Compound & Symmetry & System & experiment & Method & Remark & Result \\
\hline
In3Cu5O4 & P2 & - & - & DFT (r2SCAN) & doubtful & electronic DOS in a window of about ±0.4 eV centered on the Fermi energy 0.166 states/eV per atom \\
monoclinic HfO$_2$ & - & biaxially strained by -0.75% in the (001) plane & unstrained HfO2 (monoclinic, P21/c): band gap 6.0 eV (approximate) & HSE06@PBE & - & calculated band gap E$_g$ 5.93 eV \\
In1 S1 Sc1 Si1 & No. 156 & - & - & PBE+D3(BJ) & - & bulk modulus B$_0$ 54 GPa \\
Nb & No. 229 & at p = 2 GPa & Nb (bcc, Im-3m) at ambient pressure: bulk modulus 170.3 GPa & BLYP & - & bulk modulus B$_0$ 169 GPa \\
CeRu2Si2 & I4/mmm & -1% biaxial strain in the (100) plane & - & MACE-MPA-0 (machine-learned potential) & - & energy relative to the unstrained structure 1.923 meV per atom; average in-plane stress (tensile positive) -1.800 GPa \\
Ga1 In3 S2 Se2 & No. 160 & biaxially strained by +2% in the (0001) plane & - & MACE-MPA-0+D3(BJ) (machine-learned potential) & - & energy relative to the unstrained structure 6.681 meV per atom; average in-plane stress (tensile positive) 1.898 GPa \\
α-quartz SiO$_2$ & No. 154 & under uniaxial strain of +1% in the [0001] direction & unstrained SiO2 (α-quartz, P3121): a = 4.914, c = 5.406 Å (300 K); unstrained SiO2 (β-quartz (low-temperature, trigonal), P3121): density 2.65 g/cm³ (298 K) & DFT (PBE) & - & lattice parameter a 5.022 Å; unit-cell parameter c 5.573 Å; ρ$_{calc}$ 2.459 g/cm³; ⟨d$_{NN}$⟩ 1.626 Å; distance from oxygen to the closest atom in its first coordination shell 1.626 Å; maximum first-shell O–neighbour separation r$_{max}$ 1.629 Å \\
La1 O1 S1 & No. 64 & biaxially strained by -0.75% in the (001) plane & - & DFT (r2SCAN) & - & energy relative to the unstrained structure 1.232 meV per atom; average in-plane stress (tensile positive) -1.282 GPa \\
L12 LaSn$_3$ & - & - & volume 27.17 Å³/atom (diffraction) & AM05 & - & mean atomic volume 27.0 Å³/atom \\
WC-type TaN & - & biaxially strained by -2.4% in the (0001) plane & unstrained TaN (ε, hexagonal B35): band gap 0 eV (a metal, no gap) & WC+SOC & - & calculated band gap E$_g$ 0.00 eV \\
AlB2-type CrB$_2$ & - & - & - & BLYP & not the ground state & net spin moment 0.47 μ_B/atom \\
magnesium bromide (MgBr$_2$) & - & ultrathin sheet & - & DFT (PBEsol) & - & calculated smallest direct gap 4.824 eV \\
Tl3VSe4 & I-43m & - & - & r2SCAN0 & - & calculated smallest direct gap 3.109 eV \\
tantalum niobium nitride (TaNb$_3$N$_4$) & No. 12 & - & - & LAK & - & electronic DOS in a window of about ±0.2 eV centered on the Fermi energy 0.347 states/eV per atom \\
Ir-Co-Al compound Ir$_2$CoAl$_3$ & No. 12 & under uniaxial strain of -1.2% in the [010] direction & - & DFT (PBEsol) & - & electronic DOS in a window of about ±0.4 eV centered on the Fermi energy 0.323 states/eV per atom; spin polarization around the Fermi energy 13.74 %; largest single-site spin moment (m$_{max}$) 0.223 μ_B; energy relative to the unstrained structure 1.363 meV per atom; σ$_{uniaxial}$ (tensile > 0) -3.037 GPa \\
Ag2Ga & P-62m & at 1.5 GPa & - & DFT (PBE) & doubtful & DOS(E$_F$) 0.344 states/eV per atom \\
cadmium indium aluminum oxide (CdInAlO$_4$) & No. 160 & - & - & DFT (PBEsol) & - & mean atomic volume 12.3 Å³/atom \\
manganese tin germanide (Mn$_6$SnGe) & No. 123 & - & - & SevenNet-l3i5 (machine-learned potential) & not the ground state & formation energy 0.03 eV per atom \\
In2 Se1 Te1 & No. 186 & - & - & DFT (LDA) & - & Hill shear modulus 13.42 GPa; Young's modulus (Voigt–Reuss–Hill average) 34.52 GPa; C$_{11}$ 61.62 GPa; C$_{12}$ 19.51 GPa; C$_{13}$ 13.45 GPa; C$_{33}$ 35.80 GPa \\
hafnium titanium niobium nitride (HfTi$_2$Nb$_3$N$_6$) & No. 12 & under uniaxial strain of +2% in the [001] direction & - & DFT (r2SCAN) & - & calculated band gap E$_g$ 0.00 eV \\
Cl2 In1 S2 Y1 & - & ultrathin sheet & - & DFT (PBEsol) & doubtful & ionization potential (IP) 7.13 eV \\
hafnium zirconium oxide (HfZrO$_4$) & No. 7 & at p = 12 GPa & - & DFT (PBEsol) & doubtful & harmonic mean of the directional hole effective masses 1.330 m_e \\
P2 Pt1 Se6 Sn1 & No. 5 & under uniaxial strain of +0.5% in the [001] direction & - & HSE06@PBE & - & calculated band gap E$_g$ 1.10 eV \\
MoRu & P-6m2 & at 7.5 GPa & - & rev-vdW-DF2 & - & mean atomic volume 14.4 Å³/atom \\
tungsten molybdenum sulfide (W$_3$MoS$_8$) & No. 44 & biaxially strained by +1.5% in the (010) plane & - & PBE+D3(BJ) & - & harmonic mean of the directional hole effective masses 0.604 m_e; energy relative to the unstrained structure 6.775 meV per atom; average in-plane stress (tensile positive) 4.227 GPa \\
cadmium chloride (CdCl$_2$) & No. 166 & - & volume 24.94 Å³/atom (diffraction) & PET-OMAD-S+D3(BJ) (machine-learned potential) & - & mean atomic volume 23.4 Å³/atom \\
NbReGe2Si2 & Cm & +1% biaxial strain in the (001) plane, other dimensions held & - & DFT (PBEsol) & - & ⟨d$_{NN}$⟩ 2.649 Å; distance from germanium to the closest atom in its first coordination shell 2.665 Å; maximum first-shell Ge–neighbour separation r$_{max}$ 2.729 Å \\
titanium zirconium nitride (TiZrN$_2$) & No. 123 & - & - & DFT (PBEsol) & without LO-TO splitting & highest-frequency Γ mode without LO–TO splitting 582 cm⁻¹ \\
PbSb2O6-type SrSb$_2$O$_6$ & - & - & - & RPBE & doubtful & harmonic mean of the directional hole effective masses 4.359 m_e \\
Fe2CoNi9 & Cmmm & - & - & DFT (PBEsol) & - & net spin moment 1.09 μ_B/atom \\
ScAlO$_3$ perovskite & No. 62 & under uniaxial strain of -1.5% in the [001] direction & - & MACE-MPA-0 (machine-learned potential) & - & energy relative to the unstrained structure 1.959 meV per atom; σ$_{uniaxial}$ (tensile > 0) -4.360 GPa \\
Bi4 Ge1 Sn1 Te8 & - & ultrathin sheet, in-plane ε$_{xx}$ = ε$_{yy}$ = +1.2% & - & HSE06@PBE & - & calculated band gap E$_g$ 0.94 eV \\